CaN2 (I4/mmm): calculated and measured properties

Lattice constant c
- calculated, r2SCAN meta-GGA: 5.968 Å
- calculated, DFT (PBE): 5.965 Å
- calculated, DFT (PBEsol): 5.911 Å
- measured: 5.984 Å (298 K, powder X-ray diffraction)

Lattice constant a
- calculated, r2SCAN meta-GGA: 3.578 Å
- calculated, DFT (PBEsol): 3.548 Å
- calculated, DFT (PBE): 3.614 Å
- measured: 3.575 Å (298 K, powder X-ray diffraction)

Bulk modulus
- calculated, DFT (PBEsol): 92.2 GPa
- calculated, r2SCAN meta-GGA: 87 GPa
- measured: 89 GPa (298 K, synchrotron powder XRD in a diamond-anvil cell)